DFT results

Q: What does HSE06 give for orthorhombic YAgTe2 (Amm2)?
A: The theoretical energy gap is 0.00 eV.

Q: What does HSE06 give for Cs2ZrGe2O7 (C2/c)?
A: The theoretical energy gap is 5.81 eV.

Q: What does HSE06 give for CaMgSi (P4/nmm)?
A: The theoretical energy gap is 0.47 eV.
As measured, CaMgSi (Pnma) has a band gap of 0.26 eV (photoemission).

Task: estimate the HSE06 result for monoclinic GdBiO3 (Cm).
Answer: theoretical energy gap 4.13 eV
When GdBiO3 (fluorite-type cubic, Fm-3m) is measured, the band gap is 2.25 eV (powder, UV-Vis diffuse reflectance).

Q: What does HSE06 give for Ba2NiReO6 (Fm-3m)?
A: The theoretical energy gap is 1.32 eV.

Q: What does HSE06 give for trigonal PmInSnBr6 (P-31c) (remark: 4f levels left out)?
A: The theoretical energy gap is 3.30 eV.

Task: estimate the HSE06 result for trigonal ordered Ba1.5Ca0.5GeO4 (P-3m1).
Answer: theoretical energy gap 5.99 eV

Q: What does HSE06 give for monoclinic FrCoVF6 (C2/m)?
A: The theoretical energy gap is 3.42 eV.

Task: estimate the HSE06 result for rhombohedral Rh3InPbS2 (R-3m).
Answer: theoretical energy gap 0.00 eV

Task: estimate the r2SCAN result for Y2Ni15Cu2 (R-3m).
Answer: theoretical energy gap 0.00 eV

Q: What does HSE06 give for monoclinic Rb2Li2CeTe4 (C2/m)?
A: The theoretical energy gap is 1.28 eV.

Task: estimate the GW (G₀W₀@r2SCAN) result for monoclinic SrC2.
Answer: theoretical energy gap 4.61 eV

Task: estimate the r2SCAN result for tetragonal FeRu4Al5 (P4/mmm).
Answer: theoretical energy gap 0.00 eV

Task: estimate the HSE06 result for Pt3IrO8 (P63mc).
Answer: theoretical energy gap 1.49 eV

Q: What does HSE06 give for monoclinic CsMoO(P2O7) (P2_1/c)?
A: The theoretical energy gap is 3.24 eV.

Task: estimate the HSE06 result for tetragonal YScOSe2 (P4/nmm).
Answer: theoretical energy gap 0.51 eV

Q: What does HSE06 give for triclinic C9H11Br2NO5 (P-1)?
A: The theoretical energy gap is 4.25 eV.

Q: What does r2SCAN+U+rVV10 give for rhombohedral NiCo3O8 (R-3m)?
A: The theoretical energy gap is 1.34 eV.

Task: estimate the HSE06 result for orthorhombic Tl2Ni3S4 (Fmmm).
Answer: theoretical energy gap 1.35 eV

Q: What does HSE06 give for monoclinic CsVF5 (C2/c)?
A: The theoretical energy gap is 3.34 eV.

Q: What does HSE06 give for monoclinic Nb15MoO41 (C2)?
A: The theoretical energy gap is 0.00 eV.

Q: What does HSE06 give for CsRuV2O8 (C2/m)?
A: The theoretical energy gap is 2.22 eV.

Task: estimate the GW (G₀W₀@r2SCAN) result for tetragonal Nb2Co2InSb (I-42d).
Answer: theoretical energy gap 0.91 eV

Q: What does r2SCAN+U+rVV10 give for CsCdVBr6 (C2)?
A: The theoretical energy gap is 1.51 eV.